Calculated properties

Formula; Space group; Case; Functional; Remark; Result; observed
CoNiP2; Pmma, No. 51; -; DFT (LDA); -; "density of states N(E) averaged over approximately EF ± 0.4 eV 0.529 states/eV per atom; highest Γ-point phonon frequency of the simulation cell 407.4 1/cm"; -
Nb2W2S4Te3Se; -; 2D form; DFT-PBEsol; -; workfunction 5.62 eV; -
NbP(11-20) surface; P-6m2, No. 187; 9.9-Å-thick slab; DFT-PBEsol; -; theoretical bandgap energy 0.00 eV; bulk NbP (I41md): band gap 0 eV (a metal, no gap)
hübnerite (MnWO4); -; (001) surface, 5.0-Å-thick slab; DFT-PBE; -; electron affinity χ 3.98 eV; -
IrPtAl2(110) surface; P4/mmm, No. 123; 8.2-Å-thick slab; DFT-PBE; -; density of states N(E) averaged over approximately EF ± 0.2 eV 0.509 states/eV per atom; -
TiSn2S4Se2; C2/m, No. 12; -; PBE+D3(BJ); -; "a 19.07 Å; lattice parameter b 3.624 Å; cell parameter along the c axis 5.761 Å; D_calc 4.768 g cm⁻³; average nearest-neighbor distance 2.536 Å; β (conventional cell) 91.15 deg"; -
AgSbBr4; P2/m; neutral O interstitial, 24-atom cell, from the pure elements; DFT (LDA); doubtful: it includes the strain energy of another functional's geometry; ΔEf -0.39 eV; -
ZnAuGe2(100) surface; Pmn21, No. 31; 4.0-Å-thick slab; DFT-PBE; -; surface energy σ 0.51 J/m2; -